Simulation summary

optB88-vdW gives Zn₃SnSe₄ (space group R3m) (remark: doubtful: it includes the strain energy of another functional's geometry) a formation enthalpy of -0.56 eV/atom.
PBEsol predicts that Ni2WCu (space group P4/mmm) has a formation enthalpy of -0.01 eV/atom.
OFR2 predicts that LaSr₂Si₆ (space group P6/mmm) has a formation enthalpy of -0.46 eV/atom.
PBEsol gives Sn₂GeSi₅ (space group P4̄2m) a formation enthalpy of 0.12 eV/atom.
PET-OMAD-S (machine-learned potential) gives In3Ga3As2Sb4 (space group Pmm2) a formation enthalpy of -0.12 eV/atom.
MACE-MPA-0 (machine-learned potential) gives Rb2AgNbO4 (space group I-4) a formation enthalpy of -1.93 eV/atom.
PBEsol predicts that RhIrTiMg (space group F4̄3m) has a formation enthalpy of -0.74 eV/atom.
PBEsol gives SnInNi₃Se₂ (space group R3̄m) a formation enthalpy of -0.36 eV/atom.
PBEsol predicts that Zr4Hf4SiGe3 (space group I4mm) has a formation enthalpy of -0.69 eV/atom.
MACE-MPA-0 (machine-learned potential) gives AuIn₃O₆ (space group P1̄) a formation enthalpy of -1.32 eV/atom.
PBEsol predicts that Zn₂Mg₂STe₂Se (space group Pm) has a formation enthalpy of -0.76 eV/atom.
r²SCAN gives TaNbMoSi6 (space group P2) a formation enthalpy of -0.46 eV/atom.
rev-vdW-DF2 predicts that Ge₂Sb₂S₂Te₃ (space group R3m) has a formation enthalpy of -0.15 eV/atom.
GAM gives Rh3Ge2 (space group P-3m1) a formation enthalpy of -0.59 eV/atom.
PBEsol gives BiGa₂Rh₄Ta₄Sb (space group I4̄) a formation enthalpy of -0.38 eV/atom.
PET-OMat-S (machine-learned potential) predicts that In₂Co₃B₂ (space group Cmmm) has a formation enthalpy of -0.02 eV/atom.
r²SCAN+SOC gives PdPtRhTa (space group I4̄m2) a formation enthalpy of -0.63 eV/atom.
vdW-DF2 gives PdCuGa2 (space group Fm-3m) a formation enthalpy of -0.10 eV/atom.
r²SCAN gives Co₂MoTi₂Ta (space group Fmm2) a formation enthalpy of -0.16 eV/atom.
r²SCAN gives Al₃Nb (space group P6₃/mmc) a formation enthalpy of -0.28 eV/atom. Measurements on Al3Nb (I4/mmm) find a formation enthalpy of -28.4 kcal/mol (298 K).
PET-OMat-S+D3(BJ) (machine-learned potential) predicts that V₂Mg₂I₃Br₅ (space group Cm) (remark: not the ground state) has a formation enthalpy of -1.27 eV/atom.
PBEsol gives Al₂ZnB₆ (space group P6/mmm) a formation enthalpy of 0.03 eV/atom.
mBEEF predicts that Cd₃MgGe₈ (space group R3̄m) (remark: doubtful: it includes the strain energy of another functional's geometry) has a formation enthalpy of 0.20 eV/atom.
SCAN predicts that PtCoGe (space group F4̄3m) (remark: doubtful: it includes the strain energy of another functional's geometry) has a formation enthalpy of -0.26 eV/atom.
BEEF-vdW predicts that beta-Si3N4 (space group P63/m) has a formation enthalpy of -1.07 eV/atom. Experimentally, Si3N4 (P63/m) has a formation enthalpy of -828 kJ/mol (powder, 298.15 K, fluorine combustion calorimetry).
WC predicts that Al₂GaBP₄ (space group Amm2) has a formation enthalpy of -0.32 eV/atom.
r²SCAN gives MnMgP (space group P4/nmm) a formation enthalpy of -0.57 eV/atom.
PBEsol predicts that Ge3P4 (space group Fd-3m) has a formation enthalpy of 0.22 eV/atom.
r²SCAN+rVV10 predicts that Sr₂GeO₄ (space group P2₁/m) has a formation enthalpy of -2.73 eV/atom.
r²SCAN predicts that Pb₂ZnMgAs₄ (space group I4̄) has a formation enthalpy of -0.20 eV/atom.
PBEsol predicts that Ir₄EuSrGe₄ (space group Cmmm) has a formation enthalpy of -0.70 eV/atom.
r²SCAN predicts that IrPTe (space group P2₁3) has a formation enthalpy of -0.59 eV/atom.